Simulation summary

compound	space group	case	theory	remark	highest-frequency Γ mode without LO–TO splitting [cm-1]	lab value
monoclinic ZrTi<sub>2</sub>O<sub>6</sub>	Cm	-	r²SCAN	without LO-TO splitting	807	-
trigonal ordered PtS<sub>1.25</sub>Te<sub>0.75</sub>	P3m1	-	rVV10	without LO-TO splitting	302	-
trigonal Sn<sub>3</sub>S<sub>2</sub>Se<sub>4</sub>	P-3m1	+3% biaxial strain in the (0001) plane	DFT-LDA	doubtful: it relaxed to a cell whose proportions differ from the given one's by over 8%; without LO-TO splitting	291	-
CsCdP	P63/mmc	-	GAM	without LO-TO splitting	221	-
MgZrCo	Cmcm	at 3 GPa	PET-OMat-S (machine-learned potential)	without LO-TO splitting	295	-
hexagonal HfSe<sub>2</sub>	P6<sub>3</sub>mc	-	BEEF-vdW	without LO-TO splitting	221	-
hexagonal MnCuGa	P6<sub>3</sub>/mmc	+2.4% biaxial strain in the (11-20) plane, other dimensions held	r²SCAN	without LO-TO splitting	250	-
NO2	P-1	-	r²SCAN+D3(BJ)	without LO-TO splitting	1764	NO2 (Im-3): highest zone-centre phonon = 1724 cm⁻¹ (Raman)